Calculations on Ca4ZnO5 in R-3m (ion: Mn2+, site: Ca) with a hybrid's calculation of manganese's light (HSE06 ΔSCF on r2SCAN+U's structure, scaled to measurement) yield an energy of Mn²⁺'s emission of 1.771 eV.
With a hybrid's calculation of manganese's light (HSE06 ΔSCF on r2SCAN+U's structure, scaled to measurement), we obtain for ZnBe2S3 in Fdd2 an energy of Mn²⁺'s emission of 2.01 eV.
Calculations on ZnMg3S4 in P-43m, #215 with a hybrid's calculation of manganese's light (HSE06 ΔSCF on r2SCAN+U's structure, scaled to measurement) yield an energy of Mn²⁺'s emission of 2.172 eV.
With a hybrid's calculation of manganese's light (HSE06 ΔSCF on r2SCAN+U's structure, scaled to measurement), we obtain for Al22Mg7O40 in Cm, #8 an energy of Mn²⁺'s emission of 2.339 eV.